AgVGe (silver vanadium germanide) [No. 129] was studied in r2SCAN meta-GGA, where its formation energy equals 0.1 eV atom⁻¹.
BeCdZn2S4 [I-42m] was studied in DFT (PBEsol) (remark: without LO-TO splitting), where its top zone-centre optical mode equals 540 1/cm.
Within WC+SOC, Ti2NbSn [Fm-3m] is found to have a N(E) within ~0.2 eV of E_F of 0.774 states/eV per atom and an average band velocity magnitude at E_F of 3.213 10⁵ m/s.
In the lab, unstrained CaAg2Ge2 (I4/mmm) shows a volume of 20.49 Å³/atom (diffraction). CaAg2Ge2 (calcium silver germanide) [No. 139] (+1% uniaxial deformation along [110]) was studied in PET-MAD-S 1.6 (machine-learned potential), where its volume equals 20 Å3/atom.
As2CsMg4P [No. 123] (under biaxial strain of +2% in the (100) plane) was studied in MACE-MPA-0 (machine-learned potential), where its E_strained − E_unstrained equals 3.242 meV/atom and its direction-averaged in-plane stress σ_ip (positive for tension) equals 0.960 GPa.
Within r2SCAN meta-GGA, Pt2CuAl [Pmmm] (remark: without LO-TO splitting) is found to have a top zone-centre optical mode of 300 1/cm.
Within MACE-MPA-0 (machine-learned potential), intermetallic HfTiMnNi [No. 99] (at the lattice parameters of HfTiMnRh) is found to have a lowest optical-branch frequency at the BZ center (negative for an imaginary mode) of 94.15 1/cm.
C2INO [No. 2] was studied in r2SCAN+D3(BJ), where its computed bandgap equals 2.3 eV.
Al2In3SbSe6 [No. 12] was studied in SCAN+rVV10 (remark: doubtful: the gap is so narrow that the bands may be crossed or inverted), where its computed smallest direct gap equals 0.572 eV.
Within r2SCAN meta-GGA, Mo3GeSi2 [P4/mmm] is found to have a N(E) within ~0.2 eV of E_F of 1.014 states/eV per atom, a direction-averaged Drude plasma frequency of 6.860 eV, a Drude plasma frequency for light polarized in the basal plane of 7.169 eV, an intraband plasma energy for polarisation parallel to the c axis of 6.194 eV, a direction-averaged ρλ of 5.486 10⁻¹⁶ Ω m² and a (ρλ)_ab of 5.016 10⁻¹⁶ Ω m².
Within HISS, AsB4P3 [No. 8] is found to have a harmonic mean of the directional hole effective masses of 0.318 m0, an isotropic shear modulus μ (Hill approximation) of 176.7 GPa, a Young's modulus (Voigt–Reuss–Hill average) of 396.8 GPa, a max. Γ phonon freq. (computed cell) of 841.3 1/cm, an energy relative to the composition-weighted average of BAs and BP in their P63mc forms of 13.65 meV/atom and a Poisson's ratio (Voigt–Reuss–Hill average) of 0.123.
Within MACE-MPA-0 (machine-learned potential), Ba4BiAsO8 [Cmmm] (remark: without LO-TO splitting) is found to have a top zone-centre optical mode of 605 1/cm.